MS1 gives Pb4SSe2Te in Cmmm (remark: doubtful) a direction-averaged hole mass mh (harmonic mean) of 0.119 m_0.
r²SCAN predicts that orthorhombic TlIr5 in Cmmm, #65 has a ΔEf of 0.34 eV atom⁻¹.
LDA predicts that orthorhombic SrSbNO2 in Ima2, #46 has a lowest optical phonon frequency at Γ (imaginary shown as negative) of -72.61 1/cm.
SevenNet-0 (machine-learned potential) predicts that monoclinic Ga6P3NSb2 in Cm, #8 has a bulk modulus B of 55 GPa.
Experiment gives RbH (Fm-3m) a bulk modulus of 10 GPa (powder, high-pressure X-ray diffraction). PET-OMAD-S (machine-learned potential) gives B1 RbH a bulk modulus B of 15 GPa.
HSE predicts that monoclinic ZnCu2SiO4 in C2/m, #12 has a polycrystalline transverse sound velocity of 3.303 km/s and a θD from elastic constants of 504.9 K.
MACE-MPA-0 (machine-learned potential) predicts that Ca4Ga6O13 in I-43m has a bulk modulus B of 81 GPa.
r2SCAN+SOC gives triclinic ordered Ag2ZnSn0.5Ge0.5S4 in P1, #1 a mean atomic volume of 22.3 A^3/atom.
CAM-B3LYP predicts that hexagonal GaIn2YO6 in P-6m2, #187 has a calculated band-gap energy of 6.13 eV.
r2SCAN+D3(BJ) gives spinel Al2CdO4 in Fd-3m, #227 a static dielectric constant of 9.0.
r²SCAN gives cubic AlPt3 in Pm-3m, #221 (-3.6% biaxial strain in (001), no Poisson relaxation) a lowest optical phonon frequency at Γ (imaginary shown as negative) of 119.3 1/cm.
r²SCAN gives tetragonal B2NP in I-42d, #122 (under uniaxial strain of +1% in the [100] direction) a calculated smallest direct gap of 2.627 eV.
PET-MAD-S 1.6 (machine-learned potential) gives tetragonal TaNaAs2 in I-42d, #122 a lowest optical phonon frequency at Γ (imaginary shown as negative) of 46.74 1/cm.
GGA-PBEsol gives tetragonal ordered Sn0.2Si0.8C in I-4, #82 a direction-averaged n(0) of 2.791 and a birefringence n∥ − n⊥ relative to the optic axis of 0.014.
MACE-MPA-0+D3(BJ) (machine-learned potential) gives tetragonal NbAlSr2O6 in I4/m, #87 a ΔEf of -3.21 eV atom⁻¹.
LDA gives orthorhombic AgRu5MoW in Amm2, #38 a calculated band-gap energy of 0.00 eV.
MS0 predicts that Cd4STe3 in Pmm2 has a direction-averaged hole mass mh (harmonic mean) of 0.202 m_0.
HSE gives La2TeS in R3m (remark: doubtful: the average over energy may be far from the value at the Fermi level itself, and can even change the other way) a density of states N(E) averaged over approximately EF ± 0.2 eV of 0.100 states/eV per atom.
GFN1-xTB (tight binding) gives rock-salt TiC in Fm-3m, #225 (under uniaxial strain of -1% in the [111] direction) a lowest optical phonon frequency at Γ (imaginary shown as negative) of 382.2 1/cm.
HISS gives cubic CuNi4Ti in F-43m, #216 a calculated band-gap energy of 0.00 eV.
LDA predicts that rhombohedral Al2YSc2N5 in R3m, #160 has a ΔEf of -1.84 eV atom⁻¹.
HSE gives tetragonal BiInCd2 in P4/mmm, #123 a calculated band-gap energy of 0.00 eV.
HSE predicts that tetragonal CrNb3 in P4/mmm, #123 (remark: without LO-TO splitting) has a highest optical phonon frequency at Γ of 290 1/cm.
HSE predicts that trigonal MoSi5Sn6 in P3m1, #156 has a mean atomic volume of 27.7 A^3/atom.
HSE gives trigonal AlB2P3 in P3m1, #156 (under 7.5 GPa) a density of states N(E) averaged over approximately EF ± 0.4 eV of 0.077 states/eV per atom.
r²SCAN gives monoclinic MgSrPO4F in C2/c, #15 a crystallographic density Dx of 3.845 g/cm³, a mean NN distance of 1.734 Å, a length of lattice vector a of 6.671 Å, a unit cell dimension b of 8.993 Å, a lattice parameter c of 7.005 Å and an angle between the a and c axes of the conventional cell of 111.8 °.
DD-RSH-CAM predicts that Y2CN2O2 in P-3m1 (-3% biaxial strain in the (0001) plane) has a calculated band-gap energy of 6.38 eV.
MACE-MPA-0+D3(BJ) (machine-learned potential) gives KNaSr2Br6 in R3 a lowest optical phonon frequency at Γ (imaginary shown as negative) of 42.66 1/cm.
LDA predicts that tetragonal ordered Hf0.5Zr0.5TaSi in I4mm, #107 has a mean atomic volume of 17.3 A^3/atom.
HSE gives rhombohedral ordered Ti0.2Zr0.8 in R-3m, #166 a mean atomic volume of 21.9 A^3/atom.
GGA-PBEsol gives tetragonal ordered LiIn0.5Ga0.5Te2 in I-42m, #121 a lowest optical phonon frequency at Γ (imaginary shown as negative) of 44.56 1/cm.
Measurements on ZnYAsO (P4/nmm) find a band gap of 1.9 eV (optical). M06-HF gives tetragonal ZnYAsO in P4/nmm, #129 a calculated band-gap energy of 6.16 eV.